Calculated properties

Crystal; Symmetry; System; Theory; Volume [Å³/atom]; measured
Ge3 Pb1 Si1; Imm2, orthorhombic; -; DFT-LDA; 25.1; -
Al1 Cd1 Ir1 Rh1; F-43m, cubic; -; r2SCAN meta-GGA; 14.9; -
ordered CdSe0.8Te0.2; I4/mmm, tetragonal; -; r2SCAN meta-GGA; 24.1; -
BaAsH; R3m; -; r2SCAN-L; 26.0; -
Al2 Ga1 N3; P-3m1, trigonal; at p = 4 GPa; DFT-LDA; 8.3; -
Bi1 I6 In1 Rb2; R3, rhombohedral; at p = 1 GPa; GGA-PBEsol; 43.1; -
cubic antiperovskite Ca3GeO; -; -; SevenNet-l3i5 (machine-learned potential); 21.3; volume = 21.14 Å³/atom (diffraction)
antiperovskite Ti3InC; -; -; DFT-LDA; 14.4; -
Y4Pb7Ge; Cm; -; GGA-PBEsol; 26.6; -
In1 P1 Sr1; P3m1, trigonal; -; PBEsol+D3(BJ); 26.3; -
AuBr3 (gold(III) bromide); P-1, triclinic; -; rVV10; 30.5; AuBr3 (P21/c): volume = 30.66 Å³/atom (diffraction)
Ag1 Sc1 Te2; P-421m, tetragonal; -; GGA-PBEsol; 25.4; -
BaSr2GaO; P4/mmm; -; SOGGA; 27.4; -
AlN (aluminum nitride); -; (11-20) in-plane biaxial strain of -1.6%; PET-OMAD-S (machine-learned potential); 10.2; unstrained AlN (P63mc): volume = 10.43 Å³/atom (diffraction)
orthorhombic antimony selenide; Pnma, orthorhombic; (100) in-plane biaxial strain of -3%; HSE06+D3; 27.1; unstrained Sb2Se3 (Pnma): volume = 27.09 Å³/atom (diffraction)
wurtzite indium phosphide; P63mc, hexagonal; +1.5% [1-100] uniaxial strain; GGA-PBEsol; 25.6; unstrained InP (F-43m): volume = 25.03 Å³/atom (diffraction)